Calculated properties

* Al6Ni3Rh2Pt in Pmm2: PET-MAD-S 1.6 (machine-learned potential) volume 12.8 Å³/atom
* AlScO3 in I4/mcm, at 6 GPa: DFT (PBEsol) volume 9.1 Å³/atom; vs expt.: AlScO3 (Pnma) at ambient pressure: volume = 9.30 Å³/atom (293 K, diffraction)
* HgCdSTe in R3m, at 0.5 GPa: MACE-MPA-0 (machine-learned potential) volume 31.5 Å³/atom
* In5P2Sb3 in I-4m2: DFT (LDA) volume 30.2 Å³/atom
* GeBiSbTe4 in R3m, -1.5% biaxial strain in the (0001) plane: DFT (LDA) volume 29.9 Å³/atom
* SiC in P6_3/mmc: DFT (r2SCAN) volume 8.3 Å³/atom; vs expt.: SiC (R3m): volume = 10.33 Å³/atom (diffraction)
* Ti4TaC5 in I4/mmm, +0.8% isotropic strain within the (100) plane: GFN1-xTB (tight binding) volume 9.4 Å³/atom
* Sn4PbSeTe4 in I4/mmm, +1% isotropic strain within the (001) plane: DFT (PBEsol) volume 31.1 Å³/atom
* BiRu2AsO6 in R3, +0.5% biaxial strain in the (0001) plane: MACE-MPA-0 (machine-learned potential) (remark: doubtful: it relaxed to a cell whose proportions differ from the given one's by over 8%) volume 12.8 Å³/atom
* tetragonal TiBaO3, +1.5% isotropic strain within the (100) plane: SevenNet-0 (machine-learned potential) volume 13.8 Å³/atom; vs expt.: unstrained TiBaO3 (P4mm): volume = 12.85 Å³/atom (diffraction)
* Co3PtSiGe3 in Pm: DFT (PBE) volume 13.8 Å³/atom
* InScY2N4 in R3m: DFT (r2SCAN) volume 13.3 Å³/atom
* AlBN2 in P-62m: rev-vdW-DF2 volume 11.1 Å³/atom
* NbZr4HfN6 in Cm, -1.5% isotropic strain within the (001) plane: PET-MAD-S 1.6 (machine-learned potential) volume 11.6 Å³/atom
* Mo3ReS8 in Imm2: optB88-vdW volume 18.4 Å³/atom
* CoRbPBr in Cc: revPBE volume 31.9 Å³/atom
* TiCo2PbO6 in R3: DFT (PBEsol) volume 10.6 Å³/atom
* Bi4S3Te3 in R3m: PET-MAD-S 1.6+D3(BJ) (machine-learned potential) volume 30.1 Å³/atom
* Ca2VGeO6 in P4/mmm: CHGNet 0.3.0 (machine-learned potential) volume 11.2 Å³/atom
* GaInSTe in Fmmm, at 3 GPa: DFT (PBEsol) (remark: doubtful: the k-mesh, or the interpolation on it, may be too coarse) volume 23.1 Å³/atom
* Al7Te10 in R32: DFT (PBEsol) volume 31.5 Å³/atom
* SnPbO3 in Pnma: DFT (PBEsol) volume 13.5 Å³/atom; vs expt.: SnPbO3 (Fd-3m): volume = 15.39 Å³/atom (diffraction)
* CoVB2 in I-4m2: DFT (PBEsol) volume 8.2 Å³/atom
* ScCuO2 in P4/mmm: PBE+D3(BJ) volume 10.4 Å³/atom; vs expt.: ScCuO2 (P63/mmc): volume = 12.74 Å³/atom (290 K, diffraction)